Calculated properties

Q: What does DFT (PBEsol) give for NaMg4LaSb4 [No. 10]?
A: The mean distance from the Sb site to its 7 nearest neighbours is 3.042 Å.

Task: estimate the rigid-ion Morse (force field) result for BaSrTiSnO6 [No. 99].
Answer: volume 13.1 Å³ per atom

Q: What does DFT (PBE) give for Tl3NbSe4 [No. 217] ((110) biaxial strain, ε = +1%)?
A: The volume is 32.8 Å³ per atom.

Q: What does PET-MAD-S 1.6 (machine-learned potential) give for B2NP [R3m] (+2.4% uniaxial strain along [0001], other dimensions held)?
A: The lowest optical phonon at the zone centre (negative if imaginary) is 313.4 cm⁻¹.

Q: What does DFT (PBEsol) give for BaAgBi [No. 194]?
A: The volume is 31.9 Å³ per atom.
When it is measured, the volume is 32.39 Å³/atom (diffraction).

Task: estimate the rev-vdW-DF2 result for PbSnCTe [No. 160] (+1% [11-20] uniaxial strain).
Answer: lattice constant a 3.509 Å, lattice constant c 28.11 Å, density 7.673 g/cm³, mean distance to the nearest neighbour 2.399 Å, shortest distance from Pb to its first shell of neighbours 2.408 Å and longest distance from Pb to its first shell of neighbours 2.408 Å

Task: estimate the r2SCAN meta-GGA result for YBr3 [No. 221].
Answer: bulk modulus 32 GPa

Task: estimate the DFT (PBEsol) result for PdNi3GeSi3 [Pm].
Answer: energy of formation -0.53 eV per atom